{"compound": "In3AsS3", "space_group": "Cm, No. 8", "system": "+4.5% uniaxial strain along [001]", "method": "DFT-r2SCAN", "remark": "without LO-TO splitting", "highest Γ-point phonon frequency [cm⁻¹]": 342}
{"compound": "Al4GeHfO10", "space_group": "Amm2, No. 38", "method": "DFT-r2SCAN", "remark": "without LO-TO splitting", "highest Γ-point phonon frequency [cm⁻¹]": 894}
{"compound": "BaPtSnGe2", "space_group": "I4mm, No. 107", "method": "DFT-PBEsol", "remark": "without LO-TO splitting", "highest Γ-point phonon frequency [cm⁻¹]": 198}
{"compound": "GaBr2I", "space_group": "P-1, No. 2", "method": "PET-MAD-S 1.6+D3(BJ) (machine-learned potential)", "remark": "without LO-TO splitting", "highest Γ-point phonon frequency [cm⁻¹]": 313}
{"compound": "γ-magnesium orthosilicate", "method": "DFT-PBEsol", "remark": "without LO-TO splitting", "highest Γ-point phonon frequency [cm⁻¹]": 810, "experiment": "highest zone-centre phonon 837 cm⁻¹ (spinel, powder, micro-Raman)"}
{"compound": "BaZrAsPO8", "space_group": "Cm, No. 8", "method": "DFT-PBEsol", "remark": "without LO-TO splitting", "highest Γ-point phonon frequency [cm⁻¹]": 1124}
{"compound": "Pt2IBr3", "space_group": "P1, No. 1", "method": "DFT-PBEsol", "remark": "without LO-TO splitting", "highest Γ-point phonon frequency [cm⁻¹]": 242}
{"compound": "InGaSe2I2", "space_group": "Cm", "system": "-0.75% biaxial strain in the (010) plane", "method": "r2SCAN+D3(BJ)", "remark": "without LO-TO splitting", "highest Γ-point phonon frequency [cm⁻¹]": 261}
{"compound": "FePt2Ni", "space_group": "P4/mmm, No. 123", "system": "-2.25% uniaxial strain along [001], other dimensions held", "method": "DFT-PBEsol", "remark": "without LO-TO splitting", "highest Γ-point phonon frequency [cm⁻¹]": 252}
{"compound": "TiPdAu2", "space_group": "Pmmn, No. 59", "method": "MACE-MPA-0 (machine-learned potential)", "remark": "without LO-TO splitting", "highest Γ-point phonon frequency [cm⁻¹]": 198}
{"compound": "LiRh2Al", "space_group": "Fm-3m, No. 225", "method": "DFT (LDA)", "remark": "without LO-TO splitting", "highest Γ-point phonon frequency [cm⁻¹]": 472}
{"compound": "In2Al3AsBi4", "space_group": "R3m, No. 160", "method": "MACE-MPA-0 (machine-learned potential)", "remark": "without LO-TO splitting", "highest Γ-point phonon frequency [cm⁻¹]": 249}
{"compound": "Zn4SeTe3", "space_group": "R-3m, No. 166", "system": "on the lattice of Sn4SeTe3", "method": "DFT-PBEsol", "remark": "without LO-TO splitting", "highest Γ-point phonon frequency [cm⁻¹]": 101}
{"compound": "Au2AgAl", "space_group": "Cmmm, No. 65", "method": "DFT-PBEsol", "remark": "without LO-TO splitting", "highest Γ-point phonon frequency [cm⁻¹]": 203}
{"compound": "ZnWO4", "space_group": "I41/a", "method": "DFT-PBEsol", "remark": "doubtful: it relaxed to a cell whose proportions differ from the given one's by over 8%; without LO-TO splitting", "highest Γ-point phonon frequency [cm⁻¹]": 872, "experiment": "ZnWO4 (P2/c): highest zone-centre phonon 906.9 cm⁻¹ (Raman scattering)"}
{"compound": "Cu2HgTiSSe3", "space_group": "Cm, No. 8", "system": "+4.5% shear strain between [001] and [010]", "method": "SevenNet-l3i5+D3(BJ) (machine-learned potential)", "remark": "without LO-TO splitting", "highest Γ-point phonon frequency [cm⁻¹]": 411}
{"compound": "zinc aluminate spinel", "system": "-0.5% biaxial strain in the (001) plane", "method": "DFT-PBEsol", "remark": "without LO-TO splitting", "highest Γ-point phonon frequency [cm⁻¹]": 759, "experiment": "unstrained ZnAl2O4 (Fd-3m): highest zone-centre phonon 758 cm⁻¹ (single crystal, Raman)"}
{"compound": "CsCl-type TiRu", "system": "-4.5% uniaxial strain along [111], other dimensions held", "method": "DFT-PBEsol", "remark": "without LO-TO splitting", "highest Γ-point phonon frequency [cm⁻¹]": 275}
{"compound": "BeMg3Se2Te2", "space_group": "Pmm2, No. 25", "method": "SevenNet-l3i5 (machine-learned potential)", "remark": "without LO-TO splitting", "highest Γ-point phonon frequency [cm⁻¹]": 399}
{"compound": "Y4In3GaSe2", "space_group": "Pm, No. 6", "system": "+1.6% uniaxial strain along [010]", "method": "DFT-r2SCAN", "remark": "without LO-TO splitting", "highest Γ-point phonon frequency [cm⁻¹]": 224}
{"compound": "TiAl2", "space_group": "Cmmm", "method": "DFT-HSE06", "remark": "without LO-TO splitting", "highest Γ-point phonon frequency [cm⁻¹]": 355}
{"compound": "Nb2Co", "space_group": "I4/mcm", "method": "DFT-PBEsol", "remark": "without LO-TO splitting", "highest Γ-point phonon frequency [cm⁻¹]": 322}
{"compound": "Ti2NbAu", "space_group": "P4/mmm, No. 123", "method": "DFT-r2SCAN", "remark": "without LO-TO splitting", "highest Γ-point phonon frequency [cm⁻¹]": 263}
{"compound": "trifluorosilane", "space_group": "Cmc2_1, No. 36", "system": "at 1.5 GPa", "method": "rVV10", "remark": "without LO-TO splitting", "highest Γ-point phonon frequency [cm⁻¹]": 2355}
{"compound": "Ca4Pd4ZnAg", "space_group": "C2/m, No. 12", "method": "DFT-PBEsol", "remark": "without LO-TO splitting", "highest Γ-point phonon frequency [cm⁻¹]": 227}
{"compound": "As2Se3", "space_group": "C2/m", "system": "+1.5% uniaxial strain along [100]", "method": "r2SCAN+D3(BJ)", "remark": "without LO-TO splitting", "highest Γ-point phonon frequency [cm⁻¹]": 252}
{"compound": "Cd3HgSTe3", "space_group": "P3m1, No. 156", "system": "-1% uniaxial strain along [11-20]", "method": "Stillinger-Weber (force field)", "remark": "without LO-TO splitting", "highest Γ-point phonon frequency [cm⁻¹]": 337}
{"compound": "TaNb2W2Ru", "space_group": "Cmmm, No. 65", "method": "DFT-HSE06", "remark": "without LO-TO splitting", "highest Γ-point phonon frequency [cm⁻¹]": 232}
{"compound": "LiLa2NbO6", "space_group": "R3, No. 146", "method": "DFT-PBEsol", "remark": "without LO-TO splitting", "highest Γ-point phonon frequency [cm⁻¹]": 728}
{"compound": "Rb2SnH6", "space_group": "Fm-3m, No. 225", "method": "DFT-PBEsol", "remark": "without LO-TO splitting", "highest Γ-point phonon frequency [cm⁻¹]": 1520}
{"compound": "Y3Pt2Ga", "space_group": "P4/mmm", "method": "HSE12s", "remark": "without LO-TO splitting", "highest Γ-point phonon frequency [cm⁻¹]": 199}
{"compound": "LaLu2Zn", "space_group": "P4mm, No. 99", "method": "DFT-HSE06", "remark": "without LO-TO splitting", "highest Γ-point phonon frequency [cm⁻¹]": 132}